Simulation summary

1. α-Si3N4, +3% (0001) biaxial strain, out-of-plane dimension fixed: DFT (r2SCAN) calculated smallest direct gap 4.698 eV [measured: unstrained Si3N4 (P31c): optical gap 5.6 eV (powder, diffuse reflectance edge)]
2. Ag2HfMoO6 [R-3]: DFT (PBE) calculated smallest direct gap 0.991 eV
3. InF3 [P-3m1], in the unit cell of LuF3: hybrid DFT (HSE06) calculated smallest direct gap 5.708 eV [measured: unstrained InF3 (R-3c): band gap 8.2 eV]
4. CuBr, sheet, in the unit cell of CuI: hybrid DFT (HSE06) calculated smallest direct gap 3.178 eV
5. Sr2CaTi2O7 [I4mm]: DFT (r2SCAN) calculated smallest direct gap 2.612 eV
6. CdCl2 [P-3m1]: HSE06@PBE calculated smallest direct gap 4.894 eV [measured: CdCl2 (R-3m): band gap 6.4 eV (single crystal, near-normal-incidence reflectance)]
7. wurtzite BAs [P63mc]: GW (G0W0@PBE) calculated smallest direct gap 2.845 eV [measured: BAs (F-43m): smallest direct gap 4.12 eV (298 K, ellipsometry)]
8. ordered Hf0.5Zr0.5Cl4 [P2]: HSE06@PBE calculated smallest direct gap 5.245 eV